compound, symmetry, system, method, computed energy gap [eV], observed
Ba2 O5 W1, "Pnma, No. 62", under +2.25% shear between [001] and [100], DFT-LDA, 2.78, "unstrained Ba2 O5 W1 (Pnma): band gap = 3.9 eV (powder, UV-vis diffuse reflectance)"
Mg1 Rh4 Ti1 Zn2, "I-4m2, No. 119", -, HSE06 hybrid DFT, 0.00, -
fluorite-type stannic oxide, -, -, HSE12, 2.16, SnO2 (tetragonal): band gap = 3.6 eV (bulk value)
Li1 S3 Ta1, "Pnma, No. 62", +3% (010) biaxial strain, HSE06 hybrid DFT, 1.71, -
Cs4SrCaMg2Bi4, C2, -, sX-LDA, 0.79, -
Cr1 Hf1 Mo2 N4, "P3m1, No. 156", -, DFT-LDA, 0.00, -
Mg5 Si3 Sr2, "P4mm, No. 99", -, r2SCAN meta-GGA, 0.00, -
N2 Ta1 Zr1, "Pmma, No. 51", -, HSEsol+SOC, 0.00, -